DFT results

BaMgPdCd (R3m) by LDA (remark: without LO-TO splitting) -> highest zone-center phonon 269 cm⁻¹
NaCsTa2S4 (P-3m1) by PET-MAD-S 1.6 (machine-learned potential) (remark: without LO-TO splitting) -> highest zone-center phonon 359 cm⁻¹
ilmenite-type magnesium metagermanate (R-3), -2% uniaxial strain parallel to [0001] by r2SCAN (remark: without LO-TO splitting) -> highest zone-center phonon 725 cm⁻¹; vs experimental value: unstrained MgGeO3 (R-3): highest zone-centre phonon 722 cm⁻¹ (powder, Raman and infrared spectroscopy)
NaLiH4O2BrI (Pm), at a pressure of 8 GPa by PBEsol (remark: without LO-TO splitting) -> highest zone-center phonon 3330 cm⁻¹
K3ScNb2O8 (P-3m1) by r2SCAN (remark: without LO-TO splitting) -> highest zone-center phonon 900 cm⁻¹
SrCu2O2 (I4_1/amd) by LDA+U (remark: without LO-TO splitting) -> highest zone-center phonon 625 cm⁻¹
Sr2Ru4Ge2AsP (Amm2), biaxially strained by +2% in the (100) plane, cell otherwise fixed by r2SCAN (remark: without LO-TO splitting) -> highest zone-center phonon 375 cm⁻¹
B4PAsSb2 (Pmm2) by rev-vdW-DF2 (remark: without LO-TO splitting) -> highest zone-center phonon 688 cm⁻¹
YFe2Ga2C (P4/mmm), +3% biaxial strain in the (001) plane by PET-OMat-S (machine-learned potential) (remark: without LO-TO splitting) -> highest zone-center phonon 418 cm⁻¹
CaMg2H6 (P4/mmm), +2.4% (110) biaxial strain by r2SCAN (remark: without LO-TO splitting) -> highest zone-center phonon 1642 cm⁻¹
Ti6Al3CN2 (C2/m) by PET-OMAD-S (machine-learned potential) (remark: without LO-TO splitting) -> highest zone-center phonon 698 cm⁻¹
InSb2Te (P-1), -1% (010) biaxial strain by PBEsol (remark: without LO-TO splitting) -> highest zone-center phonon 154 cm⁻¹
Sr5SSe4 (I4/mmm), at a pressure of 2 GPa by r2SCAN (remark: without LO-TO splitting) -> highest zone-center phonon 244 cm⁻¹
BaAgSn (P6_3/mmc) by MACE-MPA-0 (machine-learned potential) (remark: without LO-TO splitting) -> highest zone-center phonon 121 cm⁻¹
Zr3S2Se4 (P-3m1) by rVV10 (remark: without LO-TO splitting) -> highest zone-center phonon 306 cm⁻¹
Hf3S3Se2Te (P3m1), +1.5% (0001) biaxial strain by rVV10 (remark: without LO-TO splitting) -> highest zone-center phonon 294 cm⁻¹
wurtzite CdS (P63mc), -2.25% uniaxial strain along [1-100] by PET-OMAD-S (machine-learned potential) (remark: without LO-TO splitting) -> highest zone-center phonon 297 cm⁻¹; vs experimental value: CdS (F-43m): highest zone-centre phonon 246 cm⁻¹ (film, 4.1 nm, 100 K, in situ resonant Raman)
SnBi4S7 (P-3m1) by r²SCAN+rVV10 (remark: without LO-TO splitting) -> highest zone-center phonon 266 cm⁻¹
RbCl2 (I4/mmm) by optB88-vdW (remark: without LO-TO splitting) -> highest zone-center phonon 320 cm⁻¹
TiOsIrAl (F-43m) by PET-OMAD-S (machine-learned potential) (remark: without LO-TO splitting) -> highest zone-center phonon 325 cm⁻¹
TlPbTeBr (R3m) by PBEsol (remark: without LO-TO splitting) -> highest zone-center phonon 115 cm⁻¹
Ta3NbRh4In2 (Amm2) by PET-OMAD-S (machine-learned potential) (remark: without LO-TO splitting) -> highest zone-center phonon 224 cm⁻¹
PtAu5 (C2/m), at a pressure of 4 GPa by PBEsol (remark: without LO-TO splitting) -> highest zone-center phonon 173 cm⁻¹
Ca2Rh3Ni (R-3m), -2% uniaxial strain parallel to [1-100] by PET-OMat-S (machine-learned potential) (remark: without LO-TO splitting) -> highest zone-center phonon 259 cm⁻¹
chromium disulfide (Pa-3) by PBEsol (remark: without LO-TO splitting) -> highest zone-center phonon 348 cm⁻¹
Ag4InBi3Sb4 (Pm) by PET-OMat-S (machine-learned potential) (remark: without LO-TO splitting) -> highest zone-center phonon 132 cm⁻¹
TiPdNiIn (F-43m) by PBEsol (remark: without LO-TO splitting) -> highest zone-center phonon 201 cm⁻¹
BaLaCu4 (P6/mmm), using the BaLaZn4 cell parameters by HSE12s (remark: without LO-TO splitting) -> highest zone-center phonon 113 cm⁻¹
MgCdHgTe3 (Cm) by r2SCAN (remark: without LO-TO splitting) -> highest zone-center phonon 247 cm⁻¹
CaInSiH (P3m1) by r2SCAN (remark: without LO-TO splitting) -> highest zone-center phonon 1152 cm⁻¹
Lu2S2Te (Immm) by MACE-MPA-0 (machine-learned potential) (remark: without LO-TO splitting) -> highest zone-center phonon 282 cm⁻¹
SrCoO6Br (P312) by PBEsol (remark: without LO-TO splitting) -> highest zone-center phonon 694 cm⁻¹